DFT results

Crystal	Symmetry	Case	experimental value	Method	Result
Y2InGa3N6	P31m	-1% biaxial strain in the (0001) plane	-	GGA-PBEsol	lattice constant a 5.886 Å; unit-cell parameter c 5.597 Å; theoretical density 5.794 g/cm³; mean NN distance 2.003 Å; shortest Ga–neighbor distance in the first coordination shell 1.916 Å; d_max from Ga to its first coordination shell 2.049 Å
WMoO6	P4/mmm	-	-	GGA-PBEsol	lattice constant a 3.800 Å; unit-cell parameter c 7.599 Å; theoretical density 5.688 g/cm³; mean NN distance 1.898 Å
Ge3Si3N8	Cc	-	-	GGA-PBEsol	lattice constant a 8.031 Å; b-axis lattice constant 13.84 Å; unit-cell parameter c 5.778 Å; theoretical density 4.284 g/cm³; mean NN distance 1.769 Å; angle between the a and c axes of the conventional cell 90.12 deg
Sr2TiRuO6	P4/mmm	-	-	GGA-PBEsol	lattice constant a 3.884 Å; unit-cell parameter c 7.841 Å; theoretical density 5.899 g/cm³; mean NN distance 2.098 Å; shortest O–neighbor distance in the first coordination shell 1.932 Å; d_max from O to its first coordination shell 1.988 Å
RbZn4As3	P4/mmm	-1.6% uniaxial strain along [110]	unstrained RbZn4As3 (P4/mmm): a = 4.171, c = 10.355 Å (200 K, diffraction)	GGA-PBEsol	lattice constant a 4.116 Å; unit-cell parameter c 10.24 Å; theoretical density 5.473 g/cm³; mean NN distance 2.636 Å; shortest Zn–neighbor distance in the first coordination shell 2.484 Å; d_max from Zn to its first coordination shell 3.235 Å
NbMo3C2N2	P3m1	-0.8% uniaxial strain along [11-20]	-	GGA-PBEsol	lattice constant a 2.889 Å; unit-cell parameter c 11.38 Å; theoretical density 8.787 g/cm³; mean NN distance 2.165 Å; shortest C–neighbor distance in the first coordination shell 2.143 Å; d_max from C to its first coordination shell 2.235 Å
YNbO4	P-4m2	-	YNbO4 (C2/c): density = 5.52 g/cm³	GGA-PBEsol	lattice constant a 3.556 Å; unit-cell parameter c 5.349 Å; theoretical density 6.034 g/cm³; mean NN distance 2.089 Å
CdZn3Se2Te2	Pm	+2.4% biaxial strain in the (001) plane	-	r²SCAN	lattice constant a 6.106 Å; b-axis lattice constant 4.329 Å; unit-cell parameter c 8.413 Å; theoretical density 5.389 g/cm³; mean NN distance 2.551 Å; shortest Te–neighbor distance in the first coordination shell 2.655 Å
NiClBr	R3m	-	-	rev-vdW-DF2	lattice constant a 3.553 Å; unit-cell parameter c 17.57 Å; theoretical density 4.514 g/cm³; mean NN distance 2.446 Å
MgCdZn2S4	P3m1	-1.5% uniaxial strain along [0001]	-	GGA-PBEsol	lattice constant a 3.930 Å; unit-cell parameter c 12.69 Å; theoretical density 3.869 g/cm³; mean NN distance 2.356 Å; shortest S–neighbor distance in the first coordination shell 2.306 Å; d_max from S to its first coordination shell 2.501 Å
LaYCu2Sb4	P4mm	+2.4% biaxial strain in the (110) plane	-	GGA-PBEsol	lattice constant a 4.317 Å; unit-cell parameter c 10.21 Å; theoretical density 7.351 g/cm³; mean NN distance 2.866 Å; shortest Cu–neighbor distance in the first coordination shell 2.653 Å; d_max from Cu to its first coordination shell 2.653 Å
SnS2	Fd-3m	-	SnS2 (hexagonal, P-3m1): density = 4.5 g/cm³	GGA-PBEsol	lattice constant a 10.35 Å; theoretical density 4.378 g/cm³; mean NN distance 2.572 Å
PtAuIn2Ge2	R-3m	-	-	GGA-PBE	lattice constant a 4.374 Å; unit-cell parameter c 23.93 Å; theoretical density 9.636 g/cm³; mean NN distance 2.725 Å; shortest In–neighbor distance in the first coordination shell 2.763 Å; d_max from In to its first coordination shell 3.518 Å
Al3P2As	Imm2	+1% uniaxial strain along [001]	-	GGA-PBEsol	lattice constant a 3.906 Å; b-axis lattice constant 11.71 Å; unit-cell parameter c 5.591 Å; theoretical density 2.828 g/cm³; mean NN distance 2.385 Å; shortest As–neighbor distance in the first coordination shell 2.443 Å
BaMgTe2O7	Ama2	-	a = 5.558, b = 15.215, c = 7.307 Å (296 K, diffraction, on the paper's own axes)	r²SCAN	lattice constant a 5.572 Å; b-axis lattice constant 15.26 Å; unit-cell parameter c 7.308 Å; theoretical density 5.653 g/cm³; mean NN distance 1.989 Å; shortest O–neighbor distance in the first coordination shell 1.852 Å
Pd2Au3Ag	C2/m	+1% biaxial strain in the (001) plane	-	r²SCAN	lattice constant a 5.021 Å; b-axis lattice constant 8.723 Å; unit-cell parameter c 4.878 Å; theoretical density 15.06 g/cm³; mean NN distance 2.835 Å; shortest Au–neighbor distance in the first coordination shell 2.832 Å
LiHNb2O6	R3	at 1.5 GPa	-	GGA-PBEsol	lattice constant a 4.832 Å; unit-cell parameter c 14.12 Å; theoretical density 5.057 g/cm³; mean NN distance 1.734 Å
In2GaAlSb4	Pm	-	-	GGA-PBE	lattice constant a 6.434 Å; b-axis lattice constant 4.539 Å; unit-cell parameter c 9.096 Å; theoretical density 5.085 g/cm³; mean NN distance 2.735 Å
rock-salt CsCl	Fm-3m	-	a = 7.11 Å (β (B1, rock-salt), high-temperature phase, above 730 K), density = 3.23 g/cm³ (halite type, high-temperature phase)	GGA-PBEsol	lattice constant a 6.889 Å; theoretical density 3.421 g/cm³; mean NN distance 3.444 Å
SnSi2CGe2	P3m1	-	-	rev-vdW-DF2	lattice constant a 3.213 Å; unit-cell parameter c 12.35 Å; theoretical density 4.996 g/cm³; mean NN distance 2.241 Å
IrPt3GeSi3	Pm	-	-	GGA-PBEsol	lattice constant a 5.517 Å; b-axis lattice constant 3.616 Å; unit-cell parameter c 6.001 Å; theoretical density 12.96 g/cm³; mean NN distance 2.415 Å; angle between the a and c axes of the conventional cell 90.23 deg
VSnSe4	P2/m	-1.5% uniaxial strain along [010]	-	rVV10	lattice constant a 5.918 Å; b-axis lattice constant 3.568 Å; unit-cell parameter c 6.854 Å; theoretical density 5.580 g/cm³; mean NN distance 2.580 Å; shortest V–neighbor distance in the first coordination shell 2.529 Å
Ga4TeSe2S	R3m	-	-	PBE+D3(BJ)	lattice constant a 3.813 Å; unit-cell parameter c 47.64 Å; theoretical density 4.954 g/cm³; mean NN distance 2.468 Å; shortest Ga–neighbor distance in the first coordination shell 2.412 Å; d_max from Ga to its first coordination shell 2.608 Å
SrAgMnF6	C2/c	-	-	PBE+U	lattice constant a 5.965 Å; b-axis lattice constant 9.909 Å; unit-cell parameter c 10.03 Å; angle between the a and c axes of the conventional cell 92.60 deg